DFT results

PBE0 run on C15 GdRh2 finished: a-axis lattice constant = 7.510 Å [observed: a = 7.47 Å (MgCu2 type, Rh-rich sample)]
DFT-HSE06 run on IrSe2 (No. 62) finished: a-axis lattice constant = 20.953 Å, lattice constant b = 3.748 Å, c lattice constant = 5.941 Å [observed: a = 20.94, b = 3.74, c = 5.93 Å (diffraction, on the paper's own axes)]
SCAN run on KAg11V4O16 (No. 61) finished: a-axis lattice constant = 10.388 Å, lattice constant b = 16.554 Å, c lattice constant = 10.581 Å
LAK run on α-Ti finished: a-axis lattice constant = 2.975 Å, c lattice constant = 4.710 Å [observed: a = 2.95, c = 4.67 Å (hcp)]
DFT-PBEsol run on Ca3Fe2Si3O12 garnet finished: a-axis lattice constant = 12.043 Å [observed: a = 12.048 Å (298 K, X-ray powder diffraction)]
DFT-r2SCAN run on magnetite (Fe3O4) (No. 227) finished: a-axis lattice constant = 8.354 Å [observed: a = 8.397 Å (magnetite, stoichiometric composition)]
rev-vdW-DF2 run on YPtSb (No. 216) finished: a-axis lattice constant = 6.582 Å [observed: a = 6.516 Å (diffraction)]
r²SCANh run on distorted inverse spinel LiCuVO4 finished: a-axis lattice constant = 5.618 Å, lattice constant b = 5.734 Å, c lattice constant = 8.753 Å [observed: a = 5.652, b = 5.81, c = 8.75 Å (diffraction, on the paper's own axes)]
rVV10 run on alpha-SnS (No. 62) finished: a-axis lattice constant = 11.468 Å, lattice constant b = 4.060 Å, c lattice constant = 4.448 Å [observed: a = 4.329 Å (orthorhombic, a, setting, XRD, on the paper's own axes)]
DFT-HSE06 run on beta-FeSO4 finished: a-axis lattice constant = 8.728 Å, lattice constant b = 6.858 Å, c lattice constant = 4.836 Å [observed: a = 8.704, b = 6.801, c = 4.787 Å (293 K, diffraction, on the paper's own axes)]
HSEsol run on HoRh (No. 221) finished: a-axis lattice constant = 3.347 Å [observed: a = 3.388 Å]
AM05 run on CsAg5Te3 (No. 136) finished: a-axis lattice constant = 14.592 Å, c lattice constant = 4.519 Å [observed: a = 14.67, c = 4.6 Å]
HSEsol run on CdI2-type ZrSe2 finished: a-axis lattice constant = 3.751 Å, c lattice constant = 6.243 Å [observed: a = 3.8, c = 6.19 Å (CdI2 type (C6))]
PBE+D3 run on CsYTe3O8 (No. 148) finished: a-axis lattice constant = 7.361 Å, c lattice constant = 29.013 Å [observed: a = 7.377, c = 28.933 Å (298 K, diffraction)]
r²SCAN+D4 run on C15 YFe2 (No. 227) finished: a-axis lattice constant = 7.337 Å [observed: a = 7.356 Å (MgCu2 type)]
DFT (LDA) run on corundum-type Mg4Ta2O9 (No. 165) finished: a-axis lattice constant = 5.104 Å, c lattice constant = 13.863 Å [observed: a = 5.161, c = 14.043 Å]